DFT results

| Crystal | Space group | System | Method | Remark | Theoretical band gap [eV] | lab value |
|---|---|---|---|---|---|---|
| scandium indium aluminum nitride Sc2InAlN4 | #65 | - | TPSS | - | 1.0 | - |
| lithium calcium silver bromide LiCa2AgBr6 | #146 | on the lattice of LiCa2AgCl6 | PBEsol0+SOC | - | 5.6 | - |
| GeSb3 | #166 | - | SOGGA | doubtful: it relaxed to a cell whose proportions differ from the given one's by over 8% | 0.0 | - |
| Se2Cl | C2/m | - | M06-SX | - | 2.0 | - |
| silver gallium sulfide AgGaS2 | #12 | - | GW (G0W0 from HSE06) | - | 2.0 | AgGaS2 (chalcopyrite, I-42d): band gap = 2.55 eV |
| Hf2MoRu intermetallic | #123 | - | HISS | - | 0.0 | - |
| lithium tin bromide LiSnBr3 | #11 | +2.25% shear strain between [100] and [010] | HSE12s | - | 3.3 | - |
| hafnium vanadium nitride Hf2VN3 | #71 | - | LDA | - | 0.0 | - |
| Nb2WCN2 | #6 | - | r2SCAN+SOC | - | 0.0 | - |
| lead titanium oxide PbTiO3 | #11 | +3% biaxial strain in the (100) plane, other dimensions held | DD-PBE0+SOC | - | 4.4 | - |
| zinc oxide ZnO | #186 | -0.5% biaxial strain in the (11-20) plane | r2SCAN+D4 | - | 1.2 | unstrained ZnO (phase not stated): band gap = 3.37 eV (bulk literature value) |
| K2Li4LaAcAs4 | #12 | +1% biaxial strain in the (001) plane | HSE06 | - | 1.5 | - |
| titanium molybdenum silicide Ti2MoSi2 | #12 | - | HSE06 | - | 0.0 | - |
| TaNiAl intermetallic | #74 | - | PBEsol | - | 0.0 | - |
| Ti2CuAg3 intermetallic | #187 | +1.5% biaxial strain in the (11-20) plane | vdW-DF-cx | - | 0.0 | - |
| CuBiOTe | #129 | - | r2SCAN+SOC | - | 0.0 | band gap = 0.4 eV (optical measurement) |
| chalcopyrite CuInSe2 | #122 | at 2 GPa | LDA | - | 0.0 | CuInSe2 (chalcopyrite, I-42d) at ambient pressure: band gap = 1.02 eV |
| tetragonal TlInTe2 | I4/mcm | at 6 GPa | PBEsol | - | 0.0 | TlInTe2 (I4/mcm) at ambient pressure: band gap = 0.86 eV (indirect) |
| GeSi9 | #44 | - | CAM-B3LYP | - | 4.0 | - |
| AgSrCO3F | #187 | on the lattice of KSrCO3F | HSE06 | - | 3.2 | - |
| BaCaPCl | R3m | - | PBEsol | - | 1.2 | - |
| B6AsN5 | #157 | - | HSE06 | - | 4.8 | - |
| wurtzite CdTe | - | +1.5% biaxial strain in the (11-20) plane | MS1 | - | 0.8 | CdTe (P63mc): band gap = 1.47 eV (film, UV-Vis absorption) |
| CuAl3P2Se2 | #115 | +2% biaxial strain in the (001) plane, other dimensions held | r2SCAN | - | 1.2 | - |
| chalcopyrite CdGeAs2 | #122 | - | r2SCAN | doubtful: the gap is so narrow that the bands may be crossed or inverted | 0.1 | band gap = 0.53 eV |
| AsOF | #4 | - | r2SCAN50 | - | 7.8 | - |
| Cu2In3 intermetallic | #164 | - | HSE06 | - | 0.0 | - |
| lanthanum copper silicide La2CuSi | #38 | - | N12 | - | 0.0 | - |
| beryllium manganese selenide BeMn3Se4 | #160 | on the lattice of BeZn3Se4 | HSE06 | - | 1.2 | - |
| GaAl3Sb3As | #160 | - | B3PW91 | - | 1.3 | - |
| Y3GeTeSe | #5 | - | r2SCAN | - | 0.0 | - |
| copper gold telluride CuAuTe2 | #156 | - | r2SCAN | - | 0.0 | - |